{"compound": "trigonal strontium digermanide", "method": "isotropic Eliashberg theory in r2SCAN", "superconducting critical temperature T_c (isotropic Migdal–Eliashberg, r2SCAN) [K]": 0.0}
{"compound": "ordered Hf0.8Zr0.2N", "space_group": "R3m, rhombohedral", "method": "isotropic Eliashberg theory in r2SCAN", "superconducting critical temperature T_c (isotropic Migdal–Eliashberg, r2SCAN) [K]": 18.2}
{"compound": "Ti8C2N3", "space_group": "C2/m, monoclinic", "method": "isotropic Eliashberg theory in r2SCAN", "superconducting critical temperature T_c (isotropic Migdal–Eliashberg, r2SCAN) [K]": 0.2}
{"compound": "Pt2PdSi", "space_group": "Cmcm, orthorhombic", "method": "isotropic Eliashberg theory in r2SCAN", "superconducting critical temperature T_c (isotropic Migdal–Eliashberg, r2SCAN) [K]": 0.2}
{"compound": "NiZnGa", "space_group": "P42/mmc, tetragonal", "method": "isotropic Eliashberg theory in r2SCAN", "superconducting critical temperature T_c (isotropic Migdal–Eliashberg, r2SCAN) [K]": 0.0}
{"compound": "Ba3Sn5", "space_group": "Cmcm", "method": "isotropic Eliashberg theory in r2SCAN", "superconducting critical temperature T_c (isotropic Migdal–Eliashberg, r2SCAN) [K]": 0.7}
{"compound": "Zr2BeAs", "space_group": "P21/m, monoclinic", "method": "isotropic Eliashberg theory in r2SCAN", "superconducting critical temperature T_c (isotropic Migdal–Eliashberg, r2SCAN) [K]": 0.0}
{"compound": "LaRhSi", "space_group": "P213, cubic", "method": "isotropic Eliashberg theory in r2SCAN", "superconducting critical temperature T_c (isotropic Migdal–Eliashberg, r2SCAN) [K]": 0.0, "measured": "superconducting temperature 4.35 K (cubic)"}
{"compound": "CrSi2-type tantalum digermanide", "method": "isotropic Eliashberg theory in r2SCAN", "superconducting critical temperature T_c (isotropic Migdal–Eliashberg, r2SCAN) [K]": 3.0, "measured": "superconducting temperature 1.93 K (C40, bulk specimen)"}
{"compound": "SrNb7O9", "space_group": "P4/mmm, tetragonal", "method": "isotropic Eliashberg theory in r2SCAN", "superconducting critical temperature T_c (isotropic Migdal–Eliashberg, r2SCAN) [K]": 0.1}
{"compound": "C40 niobium digermanide", "method": "isotropic Eliashberg theory in r2SCAN", "superconducting critical temperature T_c (isotropic Migdal–Eliashberg, r2SCAN) [K]": 5.8, "measured": "superconducting temperature 2 K (roughly, by heat capacity, on a single crystal)"}
{"compound": "Sc3SnN2", "space_group": "P63/mmc, hexagonal", "method": "isotropic Eliashberg theory in r2SCAN", "superconducting critical temperature T_c (isotropic Migdal–Eliashberg, r2SCAN) [K]": 0.0}
{"compound": "Ba3Ag2Au3", "space_group": "Cmcm, orthorhombic", "method": "isotropic Eliashberg theory in r2SCAN", "superconducting critical temperature T_c (isotropic Migdal–Eliashberg, r2SCAN) [K]": 0.0}
{"compound": "V8Sn", "space_group": "I4/mmm", "method": "isotropic Eliashberg theory in r2SCAN", "superconducting critical temperature T_c (isotropic Migdal–Eliashberg, r2SCAN) [K]": 13.1}
{"compound": "Zr6C5", "space_group": "C2/m, monoclinic", "method": "isotropic Eliashberg theory in r2SCAN", "superconducting critical temperature T_c (isotropic Migdal–Eliashberg, r2SCAN) [K]": 0.0}
{"compound": "ScNbGaC", "space_group": "P63mc, hexagonal", "method": "isotropic Eliashberg theory in r2SCAN", "superconducting critical temperature T_c (isotropic Migdal–Eliashberg, r2SCAN) [K]": 0.0}
{"compound": "PaAs2", "space_group": "P4/nmm, tetragonal", "method": "isotropic Eliashberg theory in r2SCAN", "superconducting critical temperature T_c (isotropic Migdal–Eliashberg, r2SCAN) [K]": 0.0}
{"compound": "CaTaN2", "space_group": "R-3m, rhombohedral", "method": "isotropic Eliashberg theory in r2SCAN", "superconducting critical temperature T_c (isotropic Migdal–Eliashberg, r2SCAN) [K]": 16.0}
{"compound": "Pd3PtIn4", "space_group": "Im-3m, cubic", "method": "isotropic Eliashberg theory in r2SCAN", "superconducting critical temperature T_c (isotropic Migdal–Eliashberg, r2SCAN) [K]": 1.7}
{"compound": "ScHf5N5", "space_group": "C2/m, monoclinic", "method": "isotropic Eliashberg theory in r2SCAN", "superconducting critical temperature T_c (isotropic Migdal–Eliashberg, r2SCAN) [K]": 2.0}
{"compound": "Hf2GaSb3", "space_group": "P-4m2", "method": "isotropic Eliashberg theory in r2SCAN", "superconducting critical temperature T_c (isotropic Migdal–Eliashberg, r2SCAN) [K]": 0.4}
{"compound": "WCoB", "space_group": "Pnma, orthorhombic", "method": "isotropic Eliashberg theory in r2SCAN", "superconducting critical temperature T_c (isotropic Migdal–Eliashberg, r2SCAN) [K]": 0.0}
{"compound": "TiAlGe", "space_group": "I41/amd, tetragonal", "method": "isotropic Eliashberg theory in r2SCAN", "superconducting critical temperature T_c (isotropic Migdal–Eliashberg, r2SCAN) [K]": 0.0}